Simulation summary

Formula; Symmetry; System; Method; Remark; Result; experiment
hexagonal CsIrS2; P63/mmc; (11-20) surface, 9.4 Å thick film; HSE06; -; E_vac − E_CBM 1.97 eV; -
beta-magnesium molybdate; -; tungsten replacing molybdenum (site 2 of 2), substitution level 1/4; DD-RSH-CAM; -; "computed largest eigenvalue gap in the neighborhood of the Fermi level 7.527 eV; computed HOMO-LUMO gap 7.527 eV"; MgMoO4 (C2/m): optical gap = 4.97 eV (the energy at which the edge's Urbach tails converge, from 100 to 500 K, by optical absorption, on a single crystal)
orthorhombic NiSn2; Pnma; (0 1 0) surface, 4.0 Å thick film; r2SCAN; doubtful; N(E) within ~0.2 eV of E_F 0.742 states/eV per atom; -
hexagonal ordered Ba0.5Ca0.5As; P-6m2; (11-20) surface, 14.2 Å thick film; LDA; -; computed energy gap 0.00 eV; -
orthorhombic V3Cr3Mn2; Pmmm; cobalt replacing chromium (next to 2 Cr and 6 V), substitution level 1/12; r2SCAN; doubtful: the cells may be in different spin or electronic states, so their differences needn't come from the stated change; "lattice parameter along the a axis 4.164 Å; cell length b 4.182 Å; c-axis lattice parameter 5.929 Å; average of the 8 shortest interatomic distances from the doping site 2.540 Å; ΔV/V (per-atom volumes) 10.54 %"; -
Hf4GaSi; I422; -; PBEsol; -; atomic volume 18.7 Å³/atom; -
monoclinic Mg6Pt5Au; P2/m; calcium replacing magnesium (next to 2 Au, 4 Mg and 6 Pt), substitution level 1/12; r2SCAN; -; "lattice parameter along the a axis 4.676 Å; cell length b 6.014 Å; c-axis lattice parameter 6.973 Å; average of the 12 shortest interatomic distances from the doping site 2.915 Å; ΔV/V (per-atom volumes) 2.622 %"; -
Sr2CoPtO6; -; (100) film, about 8 Å thick, with Se for the outermost O; PBEsol; -; work function φ 5.62 eV; -
monoclinic Si4C; C2/m; neutral carbon monovacancy, supercell of 30 atoms, under silicon-rich conditions; PBEsol; -; E_f 0.46 eV; -
α-iron disilicide; -; beryllium replacing iron, substitution level 1/8; r2SCAN; -; substitutional energy 1.89 eV; -
monoclinic Ba2SrAl2As4; C2/m; (0 1 0) surface, 6.2 Å thick film; r2SCAN; -; surface formation energy 0.90 J/m2; -
rhombohedral AgSnBi; R-3m; (11-20) surface, 4.5 Å thick film; PBEsol; -; work function φ 4.30 eV; -